crystal & symmetry & system & method & result & expt. \\
\hline
AlInPAs & No. 160 & +2% biaxial strain in the (0001) plane & PBEsol+D3(BJ) & calculated band gap E$_{g}$ 0.8 eV & - \\
TiTa$_{2}$W$_{3}$ intermetallic & No. 10 & +2.4% biaxial strain in the (100) plane & DFT-PBE & volume per atom 17 A^3/atom & - \\
B1 indium(III) nitride & - & - & GFN1-xTB (tight binding) & volume per atom 14 A^3/atom & InN (P63mc): volume = 15.39 Å³/atom (diffraction) \\
wurtzite magnesia & - & - & MACE-MPA-0 (machine-learned potential) & ΔE relative to the B1 phase 71.81 meV per atom & - \\